{"formula": "CuNb2HS4", "sg": "Pmma", "xc": "HSE06+D3", "volume [Å³ per atom]": 14.4}
{"formula": "Sm5Mg14Bi5 intermetallic", "sg": "No. 123", "xc": "r²SCAN", "volume [Å³ per atom]": 26.7}
{"formula": "TiSnO4 (titanium tin oxide)", "sg": "No. 51", "xc": "r2SCAN+U", "volume [Å³ per atom]": 12.6}
{"formula": "beta-Sn", "sg": "I41/amd", "experiment": "volume 27.05 Å³/atom (diffraction)", "xc": "r²SCAN", "volume [Å³ per atom]": 27.6}
{"formula": "Cd3In2Se6", "sg": "P-3m1", "xc": "r2SCAN+rVV10", "volume [Å³ per atom]": 28.4}
{"formula": "SiS2F12", "sg": "No. 148", "xc": "HSE06+D3", "volume [Å³ per atom]": 13.9}
{"formula": "KHI2", "sg": "No. 71", "xc": "r2SCANh", "volume [Å³ per atom]": 39.5}
{"formula": "CuPr4BaK3SeS8", "sg": "No. 25", "xc": "r2SCAN+rVV10", "volume [Å³ per atom]": 28.7}
{"formula": "Sc2SbTe", "sg": "No. 194", "xc": "r2SCAN+rVV10", "volume [Å³ per atom]": 25.2}
{"formula": "Ni(NO3)2", "sg": "P21/c", "experiment": "Ni(NO3)2 (Pa-3): volume 10.85 Å³/atom (diffraction)", "xc": "r2SCAN+U", "volume [Å³ per atom]": 10.6}
{"formula": "SbAsTe3", "sg": "No. 62", "xc": "r2SCAN+rVV10", "volume [Å³ per atom]": 32.0}
{"formula": "tellurium disulfide", "sg": "No. 164", "xc": "vdW-DF-cx", "volume [Å³ per atom]": 23.8}